DFT results

Task: estimate the rev-vdW-DF2 result for Hf$_{2}$Sn$_{3}$Te$_{10}$ (space group No. 164) (+1% biaxial strain in the (0001) plane).
Answer: theoretical band gap 0.0 eV

Experiment gives AgAlSe2 (I-42d) a band gap of 2.55 eV.
Q: What does HSE06 give for AgAlSe2 (space group Pna21)?
A: The theoretical band gap is 2.4 eV.

When unstrained SrLaCuS3 (alloy, Pnma) is measured, the band gap is 1.86 eV (diffuse reflectance).
Task: estimate the PBEsol result for SrLaCuS$_{3}$ (space group No. 63) (-1.6% uniaxial strain along [010]).
Answer: theoretical band gap 1.3 eV

Q: What does PBEsol give for MoW3 (space group Cmcm) (on the lattice of MoCr3)?
A: The theoretical band gap is 0.0 eV.

Task: estimate the evGW0@r2SCAN result for C$_{10}$H$_{10}$Br$_{4}$N$_{2}$Pt (space group No. 12) (on the lattice of C10H10Cl4N2Pt).
Answer: theoretical band gap 2.7 eV

Task: estimate the HISS result for Cu3Se2 (space group R32) (at 4 GPa).
Answer: theoretical band gap 0.0 eV

Q: What does r2SCAN give for HfMgTi$_{2}$Sb$_{2}$ (space group No. 107)?
A: The theoretical band gap is 0.0 eV.

Q: What does revM06 give for ZnInGaSe$_{3}$Te (space group No. 1) (+1.2% uniaxial strain along [100])?
A: The theoretical band gap is 3.4 eV.

Q: What does r2SCAN+rVV10 give for PbSn$_{2}$S$_{3}$ (space group No. 71)?
A: The theoretical band gap is 0.0 eV.

Q: What does HSE06 give for CrAl$_{4}$ (space group No. 87) (spins ferromagnetic)?
A: The theoretical band gap is 0.0 eV.

When unstrained SrHfO3 (cubic perovskite, Pm-3m) is measured, the band gap is 6.1 eV.
Task: estimate the GLLB-SC result for SrHfO$_{3}$ (space group No. 63) (+1% uniaxial strain along [100]).
Answer: theoretical band gap 7.6 eV

Task: estimate the PBEsol result for NaAuSe$_{2}$ (space group No. 12).
Answer: theoretical band gap 0.0 eV

Task: estimate the LDA result for Zr4TiC4 (space group I4/m).
Answer: theoretical band gap 0.0 eV

Experimentally, Cu2HgGeS4 (high-temperature orthorhombic, Pmn21) at ambient pressure has a band gap of 1.6 eV.
Q: What does HSE06 give for Cu$_{2}$HgGeS$_{4}$ (space group No. 31) (at 12 GPa)?
A: The theoretical band gap is 1.7 eV.

In experiments on W (Im-3m), the band gap is 0 eV (a metal, no gap).
Q: What does WC give for W (space group Fd-3m)?
A: The theoretical band gap is 0.0 eV.

Task: estimate the evGW0@r2SCAN result for C$_{2}$H$_{2}$Cl$_{4}$ (space group No. 14).
Answer: theoretical band gap 9.0 eV

Task: estimate the PBE0 result for Mg2Zn3S4Se (space group I-4m2).
Answer: theoretical band gap 4.2 eV

Q: What does HSE06+D3(BJ) give for C$_{8}$H$_{6}$O$_{4}$ (space group No. 2) (at 4 GPa)?
A: The theoretical band gap is 3.5 eV.

Q: What does rSCAN give for CoFePtNi (space group No. 99)?
A: The theoretical band gap is 0.0 eV.

Experiment gives unstrained NbSe2 (P63/mmc) a band gap of 0 eV (a metal, no gap).
Q: What does HSE06+D3(BJ) give for 2H-NbSe$_{2}$ (space group No. 194) (+1.5% uniaxial strain along [1-100])?
A: The theoretical band gap is 0.0 eV.

Task: estimate the r2SCAN result for Au$_{2}$InGa$_{2}$ (space group No. 194) (+3% uniaxial strain along [0001], other dimensions held).
Answer: theoretical band gap 0.0 eV

In the lab, unstrained La2O3 (P-3m1) shows a band gap of 6.0 eV (indirect, approximate).
Task: estimate the HSE06 result for La$_{2}$O$_{3}$ (space group No. 62) (-0.5% biaxial strain in the (100) plane).
Answer: theoretical band gap 3.8 eV

In experiments on BaF2 (Fm-3m), the band gap is 10.59 eV.
Q: What does WC give for BaF$_{2}$ (space group No. 129)?
A: The theoretical band gap is 6.5 eV.

Q: What does HSE06 give for LaCrCl$_{2}$F$_{4}$ (space group No. 139) (spins alternating (101) planes)?
A: The theoretical band gap is 4.4 eV.